GGA-PBE run on rhombohedral antimony (space group R-3m), neutral monovacancy (v_Sb), 32-atom cell, μi = μi(pure element) finished: formation energy = 1.41 eV [experimental value: Sb (rhombohedral, R-3m): vacancy formation energy = 1.4 eV]
PW91 run on Hf3Sc (space group P6_3/mmc) finished: calculated band gap = 0.00 eV
HSE06@PBE run on tetragonal bismuth oxychloride, 2D form, thickness 1 layer finished: calculated band gap = 3.78 eV [experimental value: bulk BiOCl (P4/nmm): band gap = 3.4 eV]
GGA-PBE run on C5Hf2Si3 (space group P3m1), substitutional B on the C site (B_C) (site 5 of 5), 1 of 15 replaced finished: net spin moment of the cell = 1 μB, largest spin moment on one atom = 0.310 μB
PBE+D3(BJ) run on HfSSe (space group P3m1), substitutional Al on the Hf site (Al_Hf) (site 1 of 2), 1 of 8 replaced (remark: doubtful) finished: net spin moment of the cell = 0.254 μB, largest spin moment on one atom = 0.020 μB
HSE run on AgOPTh, thin film exposing the (100) face, thickness ≈ 8 Å, indices referred to the ordered cell, Hf substituted for the outermost Th finished: ionization potential = 4.27 eV
r²SCAN run on tantalum nitride, thin film exposing the (10-10) face, thickness ≈ 8 Å, W substituted for the outermost Ta finished: density of states within about 0.2 eV of the Fermi level = 0.707 states/eV per atom
r²SCAN run on Cd3S2Se (space group P3m1), substitutional Ga on the Cd site (Ga_Cd) (next to 3 S and 1 Se), dopant: Ga, 16.7% finished: calculated gap between filled and empty levels = 0.000 eV
RPBE run on PtSn4-type IrSn4, (110) face, d_slab = 8.5 Å (remark: doubtful: it includes the strain energy of another functional's geometry) finished: surface energy = 0.64 J/m2
r2SCAN+rVV10 run on NbS8SnW2 (space group P-6m2), substitutional P on the S site (P_S) (site 2 of 4), 1 of 24 replaced finished: density of states within about 0.4 eV of the Fermi level = 0.217 states/eV per atom
r2SCAN+SOC run on niobium disulfide, neutral missing Nb atom (v_Nb) in a sheet, S-rich limit, 36-atom supercell (remark: doubtful: it includes the strain energy of another functional's geometry) finished: formation energy = 2.55 eV
GGA-PBE run on FeB4 (space group Pnnm), (001) surface, 7.5 Å film (remark: doubtful) finished: work function = 5.36 eV
GGA-PBE run on Ta2W3N5 (space group P-6m2), C substituting for N (next to 6 Ta), 20% C finished: lattice constant a = 2.929 Å, lattice constant c = 14.44 Å, mean distance from the doped site to its 6 nearest neighbours = 2.222 Å, change in volume per atom = 1.181 %
GGA-PBEsol run on Al2B3N5 (space group R3m), substitutional Pb on the Al site (Pb_Al) (site 2 of 2), 1 of 8 replaced finished: calculated widest gap near the Fermi level = 1.151 eV, calculated gap between filled and empty levels = 0.052 eV
SCAN run on HgSeTeZn (space group P3m1), (11-20) face, d_slab = 10.8 Å finished: calculated smallest direct gap = 0.986 eV
GGA-PBEsol run on Ge3La2Li2 (space group Cmcm) finished: volume = 21.0 Å³/atom [experimental value: volume = 21.55 Å³/atom (200 K, diffraction)]